Q: What does r²SCAN+U give for MgTiSn(PO$_4$)$_3$ [R3c]?
A: The cell volume per atom is 12.5 A^3/atom.

Q: What does r2SCAN give for Fe$_2$NiPt [I4/mmm]?
A: The cell volume per atom is 12.6 A^3/atom.

Q: What does r2SCAN give for MgMnCr$_2$Se$_6$ [R3]?
A: The cell volume per atom is 20.7 A^3/atom.

Task: estimate the r²SCAN+rVV10 result for La2SbSe [P4/mmm].
Answer: cell volume per atom 31.6 A^3/atom

Task: estimate the r²SCAN+rVV10 result for Rb2Hg3I8 [Cm].
Answer: cell volume per atom 43.2 A^3/atom

Q: What does r2SCAN give for AuSc$_4$N$_3$ [P6$_3$/mmc]?
A: The cell volume per atom is 13.5 A^3/atom.

Q: What does r2SCAN give for Sr$_2$CuAg$_4$Al$_5$ [Amm2]?
A: The cell volume per atom is 20.5 A^3/atom.

Q: What does r2SCAN give for CaBiVO$_5$ [P$\bar{1}$]?
A: The cell volume per atom is 14.8 A^3/atom.
In the lab, CaBiVO5 (Pbca) shows a volume of 14.78 Å³/atom (diffraction).